Computed values

LDA predicts that MgCd3At8 (I-42m) has an orientationally averaged effective hole mass (harmonic average) of 0.385 m_0 and a mixing energy relative to MgAt2 and CdAt2 in the P42/nmc structure of -0.628 meV/atom.
r²SCAN+SOC gives Ti2SSeTe2 (P3m1) a near-Fermi-level density of states (DOS, window half-width ≈ 0.2 eV) of 0.593 states/eV per atom.
HSE06 gives Ga4AlPAs4 (R3m) (ε_biax = -0.75% in the (0001) plane) a calculated smallest valence-to-conduction band gap at the same k-point of 1.648 eV, a strain energy of 1.414 meV/atom and an average in-plane normal stress (+ tensile, − compressive) of -1.362 GPa.
TASK gives Pb2SrS3 (P-3m1) a calculated smallest valence-to-conduction band gap at the same k-point of 2.341 eV.
r2SCAN gives Pd3O8 (R-3) (at the lattice parameters of Ni3O8) an average nearest-neighbor distance ⟨dNN⟩ of 1.627 Å and an average Pd-site bond length (6 nearest neighbors) of 1.995 Å.
r2SCAN predicts that CsScCdBr6 (P312) (remark: doubtful) has an orientationally averaged effective hole mass (harmonic average) of 3.809 m_0.
HSE06 gives MoNi2 (P6/mmm) a bulk modulus B of 262 GPa.
LDA (VWN) predicts that Ti3Ru (P4/mmm) has a calculated band-gap energy of 0.00 eV.
HSE06 gives Ti6MoSn (Pm-3) a bulk modulus B of 135 GPa.
MACE-MPA-0 (machine-learned potential) predicts that FePtNi2N (P4/mmm) (remark: not the ground state) has an arithmetic mean of the Voigt and Reuss shear moduli of 76.82 GPa, a polycrystalline Young's modulus (Hill) of 203.0 GPa, a C11 of 294.6 GPa, a C12 of 148.8 GPa, a C13 of 134.1 GPa and a C33 of 282.7 GPa.
HSE06 predicts that NiAuTe (F-43m) has an atomic volume of 18.8 Å^3/atom.
HLE17 predicts that Cd2PbZnSe4 (I-42m) has an electron band mass of 0.38 m_0.
In the lab, BaGeF6 (R-3m) shows a volume of 13.63 Å³/atom (diffraction). PBEsol predicts that barium fluorogermanate (R-3m) has an atomic volume of 13.7 Å^3/atom.
r2SCAN predicts that TaNbZnNi (P4mm) has a formation energy from the elements of -0.12 eV/atom.
Experimentally, unstrained Bi2Se3 (tetradymite, R-3m) has a density of 7.51 g/cm³. r2SCAN gives Bi2Se3 (P21/m) (-3% biaxial strain in the (100) plane) a lattice parameter a of 7.634 Å, a lattice parameter b of 4.037 Å, a c lattice constant of 10.07 Å, a ρ of 7.009 g/cm^3, an average nearest-neighbor distance ⟨dNN⟩ of 2.833 Å and a shortest bond length from Bi to its first coordination sphere of 2.829 Å.
PET-OMAD-S+D3(BJ) (machine-learned potential) predicts that BeZnS2 (Pmc21) has an arithmetic mean of the Voigt and Reuss shear moduli of 45.27 GPa, a polycrystalline Young's modulus (Hill) of 116.0 GPa, an isotropic Poisson ratio (VRH) of 0.282, an aggregate compressional wave velocity VP of 6.455 km/s, a transverse acoustic velocity vT in polycrystalline form of 3.559 km/s and a ΘD (elastic) of 467.8 K.